Compound  Symmetry  Case  Theory  Remark  Result  experimental value
S5Se3Ta2W2  #8  -  PBE+D3(BJ)  -  volume 19.0 Å³/atom  -
CIY  -  two-dimensional structure, +4.5% in-plane uniaxial strain perpendicular to the shortest lattice vector  DFT-PBEsol  -  work function 4.51 eV  -
In7Te10  #155  -  DFT-PBEsol  -  calculated smallest direct gap 0.867 eV  -
S3SeW2  #187  P-6m2 site ordering, fraction of unlike pairs = 20%  GFN1-xTB (tight binding)  -  calculated band gap 0.68 eV  -
AgAsS2  R-3  -  PET-MAD-S 1.6 (machine-learned potential)  -  volume 22.3 Å³/atom  volume = 21.44 Å³/atom (diffraction)
TlBr  -  sheet, +0.8% biaxial strain in its plane  PW91  -  electron affinity 2.53 eV  -
cinnabar-type HgSe  P3221  on the lattice of HgS  PBE+D3(BJ)  doubtful  calculated band gap 0.51 eV  unstrained HgSe (F-43m): band gap = 0.0 eV (zero-gap material)
FeGe2Mn  #191  -  DFT-PBE  -  net magnetic moment 0.73 μB/atom  -
Ge2InSb3Se4Te4  #8  at the lattice parameters of Ge2BiSb3Te4Se4  DFT-PBEsol  -  calculated band gap 0.00 eV  -
Au2Cl3Cs2I3  #42  -  DFT-PBE  -  lattice constant a 11.66 Å; lattice constant b 11.69 Å; lattice constant c 11.53 Å; density 4.845 g/cm³; mean distance to the nearest neighbour 2.794 Å  -
Cu3In2AlO6  C2/m  +4.5% uniaxial strain along [001]  DFT-PBE  -  longest distance from In to its first shell of neighbours 2.234 Å; mean transverse strain -1.868 %  -
AsGa2N  #156  -  r2SCAN+rVV10  -  density of states within about 0.2 eV of the Fermi level 0.119 states/eV per atom  -